r²SCAN predicts that PdNi2AgCu2 [#65] has an electronic density of states near the Fermi level (within about 0.2 eV) of 0.793 states/eV per atom, a spin polarization P close to the Fermi level of -65.72 % and a largest on-site spin moment of 0.547 μ_B. rSCAN predicts that LaPtN [P42/mmc] has an electronic density of states near the Fermi level (within about 0.2 eV) of 0.425 states/eV per atom. HSE06 gives LaLuV2O8 [#119] a density of 5.390 g/cm^3, an avg. NN distance rNN of 1.811 Å, a lattice constant a of 7.258 Å, a cell parameter along the c axis of 6.360 Å and a mean La-site bond distance (CN = 8) of 2.466 Å. r2SCAN+rVV10 gives MgHfPd2 [#225] an E_form of -0.70 eV/atom. PBEsol predicts that barium metavanadate [#12] (remark: without LO-TO splitting) has a maximum zone-center phonon frequency (no LO-TO splitting) of 994 1/cm. PBEsol gives Rh2O3(II)-type gallium(III) oxide (+1% biaxial strain in the (010) plane) a volume of 9.6 Å³ per atom. Measurements on unstrained Ga2O3 (C2/m) find a volume of 10.44 Å³/atom (273 K, diffraction). HSE06 gives BaCdAsH [#129] an electron effective mass m* of 0.24 m0. r2SCAN+rVV10 predicts that SnPtS2Se2 [P-3m1] has a volume of 22.6 Å³ per atom. r²SCAN predicts that ordered Sr0.75Ca0.25O [#221] has a max. Γ phonon freq. (computed cell) of 347.9 1/cm and an excess enthalpy over a mechanical mixture of Fm-3m SrO and Fm-3m CaO of 37.44 meV atom⁻¹. HSE06 predicts that Sr2MoWO6 [P-1] has a volume of 12.5 Å³ per atom. rMS-RPBEl predicts that MgAg6Al [P4/mmm] has an electronic density of states near the Fermi level (within about 0.2 eV) of 0.271 states/eV per atom. GFN1-xTB (tight binding) predicts that ordered InAs0.25P0.75 [#221] (-2% uniaxial strain along [110]) (remark: without LO-TO splitting) has a maximum zone-center phonon frequency (no LO-TO splitting) of 281 1/cm. PBEsol gives Al4SbN3 [#8] (remark: doubtful) an electronic density of states near the Fermi level (within about 0.4 eV) of 0.226 states/eV per atom. r²SCAN predicts that LaNi4Al [Cmmm] has a volume of 14.6 Å³ per atom. PBEsol predicts that Na3Li2InO4 [#5] (remark: doubtful: the cell and its end members may not have kept one structure) has an excess enthalpy over a mechanical mixture of C2/m Li5InO4 and C2/m Na5InO4 of 56.99 meV atom⁻¹. MACE-MPA-0 (machine-learned potential) predicts that InGa6P7 [#44] (+2.4% biaxial strain in the (001) plane) has an elastic strain energy of 8.822 meV atom⁻¹ and an average in-plane stress (σxx + σyy)/2 (tensile > 0) of 2.626 GPa. PBEsol+DMFT gives Y2RuNiZn [#44] (+1% biaxial strain in the (001) plane) a largest long-lived d-shell local moment in the paramagnetic state of 0.090 μ_B, a highest instantaneous on-site magnetic moment of the d electrons of 1.448 μ_B and a quasi-particle mass in units of the bare band mass of 1.137. r²SCAN predicts that TiSnPt2S7Te [#8] has a directionally averaged hole effective mass (harmonic mean) of 0.652 m0, a max. Γ phonon freq. (computed cell) of 392.1 1/cm and an excess enthalpy over a mechanical mixture of Cm Sn2Pt2S7Te and Cm Ti2Pt2S7Te of 16.37 meV atom⁻¹. HSE12 gives ZrVSi [P4/nmm] an electronic density of states near the Fermi level (within about 0.2 eV) of 0.313 states/eV per atom. r²SCAN gives LiAgAl2Se4 [#121] (+5.4% shear strain between [110] and [001]) an elastic strain energy of 4.342 meV atom⁻¹ and a tangential stress of 1.090 GPa. LDA predicts that La2OSe2 [Ibam] has an E_form of -2.64 eV/atom. PET-OMat-S (machine-learned potential) predicts that aluminum arsenide [#136] (-2.4% uniaxial strain along [110]) has an average κL at 300 K of 23.35 W/mK, a basal-plane (⊥ c) lattice thermal conductivity at T = 300 K of 19.32 W/mK, a κL,c(300 K) of 31.41 W/mK and a κl,avg (300 K, no isotope scattering) of 23.35 W/mK. Experiment gives unstrained AlAs (F-43m) a thermal conductivity of 98 W/(m K) (300 K) and a thermal conductivity of 0.91 W/(cm K). Experiment gives unstrained AlAs (zincblende, F-43m) a thermal conductivity of 0.8 W/(cm K). PET-MAD-S 1.6 (machine-learned potential) predicts that LuSeF [#63] has a volume of 20.4 Å³ per atom. r²SCAN predicts that LiVF6 [#12] (+2.4% uniaxial strain along [001], other dimensions held) (remark: without LO-TO splitting) has a maximum zone-center phonon frequency (no LO-TO splitting) of 687 1/cm. r²SCAN predicts that L12 FePd3 (at 7.5 GPa) has a lowest optical-branch frequency at the BZ center (negative for an imaginary mode) of 143.0 1/cm. r²SCAN gives Mg2Zr2Cd [#139] (remark: without LO-TO splitting) a maximum zone-center phonon frequency (no LO-TO splitting) of 263 1/cm. TM predicts that Au2Ag2In3Sn5 [#42] (remark: doubtful: it includes the strain energy of another functional's geometry) has an E_form of -0.08 eV/atom. r2SCAN+rVV10 gives CoNi3 [#166] (+2.4% biaxial strain in the (0001) plane, other dimensions held) a net spin moment of 1.01 μB per atom. When unstrained Co0.25Ni0.75 (alloy, Fm-3m) is measured, the saturation moment per atom is 0.89 μB. r²SCAN predicts that ordered IrIn0.5Ga0.5 [#123] (remark: without LO-TO splitting) has a maximum zone-center phonon frequency (no LO-TO splitting) of 230 1/cm. HSEsol predicts that VAu5 [#10] (-0.75% biaxial strain in the (001) plane) has an electronic density of states near the Fermi level (within about 0.4 eV) of 0.287 states/eV per atom, a largest on-site spin moment of 2.634 μ_B, an elastic strain energy of 1.020 meV atom⁻¹ and an average in-plane stress (σxx + σyy)/2 (tensile > 0) of -1.036 GPa. PBEsol predicts that MoNiGa [#107] (on the lattice of TaNiGa) (remark: without LO-TO splitting) has a maximum zone-center phonon frequency (no LO-TO splitting) of 221 1/cm. PET-MAD-S 1.6 (machine-learned potential) gives MgCd2ZnO4 [#156] an incompressibility of 115 GPa.